Volume, by material and method

Li2AuIn (F-43m)
- calculated, hybrid DFT (HSE06): 17.08 Å³/atom
- calculated, r2SCAN+rVV10: 16.77 Å³/atom
- calculated, DFT (PBE): 17.49 Å³/atom
- calculated, DFT (LDA): 16.04 Å³/atom
- calculated, revTPSS: 16.58 Å³/atom
- calculated, DFT (r2SCAN): 16.99 Å³/atom
- calculated, DFT (PBEsol): 16.64 Å³/atom
- calculated, HISS: 17.04 Å³/atom
- expt.: 16.90 Å³/atom (diffraction)

C9H10ClN3O (P-1)
- calculated, r2SCAN+rVV10: 9.09 Å³/atom
- expt.: 9.92 Å³/atom (293 K, diffraction)

sulvanite Cu3NbS4 (P-43m)
- calculated, DFT (r2SCAN): 20.63 Å³/atom
- calculated, hybrid DFT (HSE06): 21.55 Å³/atom
- calculated, PBE+D3: 19.84 Å³/atom
- calculated, PBE0: 21.5 Å³/atom
- calculated, TPSS: 21.15 Å³/atom
- calculated, DFT (PBEsol): 19.95 Å³/atom
- calculated, HSE06+D3: 19.81 Å³/atom
- calculated, DFT (LDA): 19.14 Å³/atom
- expt.: 20.80 Å³/atom (294 K, diffraction)

Ag2HgS2 (P21/c)
- calculated, DFT (r2SCAN): 23.94 Å³/atom
- calculated, r2SCAN+rVV10: 22.96 Å³/atom
- expt.: 20.34 Å³/atom (diffraction)